Within vdW-DF-cx, TaMo3S8 [P-6m2] (+4.5% biaxial strain in the (0001) plane) is found to have a density of electronic states g(E) within roughly 0.4 eV on either side of the Fermi level of 0.201 states/eV per atom, a total energy per atom referenced to zero strain of 57.92 meV/atom and a mean in-plane normal stress in the tension-positive convention of 10.67 GPa.
ZnPTe₃ [R-3] was studied in rev-vdW-DF2, where its directionally averaged hole effective mass (harmonic mean) equals 0.323 m0.
BaSrTi2O6 [R3m] (-2% biaxial strain in the (0001) plane) was studied in HSEsol, where its theoretical energy band gap equals 3.36 eV. Experimentally, Ba0.5Sr0.5TiO3 (alloy, Pm-3m) has an optical gap of 3.2 eV (film, spin-coated at 8000 rpm on Si, annealed at 850 C, Tauc plot from reflectance).
Within CHGNet 0.3.0 (machine-learned potential), RuBiO₃ [R3c] (at 5 GPa) is found to have a VRH shear modulus G of 27.25 GPa, an E_Hill of 77.96 GPa, a C11 of 266.7 GPa, a C12 of 224.6 GPa, a C13 of 162.0 GPa and a C33 of 174.8 GPa.
bcc Ba was studied in r²SCAN, where its cell volume per atom equals 64.8 Å³/atom. When it is measured, the volume is 62.50 Å³/atom (5 K, diffraction).
Within GGA-PBEsol, AlIn₃P₄ [I2₁2₁2₁] is found to have an E_f of -0.31 eV/atom.
Within LDA, BiSeBr [Pnma] is found to have a cell volume per atom of 27.8 Å³/atom.
Within GGA-PBEsol, Co₃TaCu₂ [Cm] is found to have a density of electronic states g(E) within roughly 0.4 eV on either side of the Fermi level of 0.981 states/eV per atom, a spin polarisation near the Fermi level of -31.74 % and a largest atomic spin magnetic moment of 1.166 μ_B.
Na3LiS4 [P-3m1] was studied in SevenNet-l3i5+D3(BJ) (machine-learned potential) (remark: without LO-TO splitting), where its top zone-centre optical mode equals 407 1/cm.
delta′-Ti2N [I41/amd] (+3% biaxial strain in the (001) plane) was studied in GFN1-xTB (tight binding), where its total energy per atom referenced to zero strain equals 11.87 meV/atom and its mean in-plane normal stress in the tension-positive convention equals 4.803 GPa.
ZrPbO₃ [Amm2] (-0.75% uniaxial strain along [010]) was studied in HSE06@PBE, where its theoretical energy band gap equals 3.65 eV.
Within PBE+D3(BJ), Nb₂O₃Se [P3m1] (+1.5% biaxial strain in the (0001) plane) is found to have a perpendicular strain ε⊥ along the (0001) normal of -0.682 %.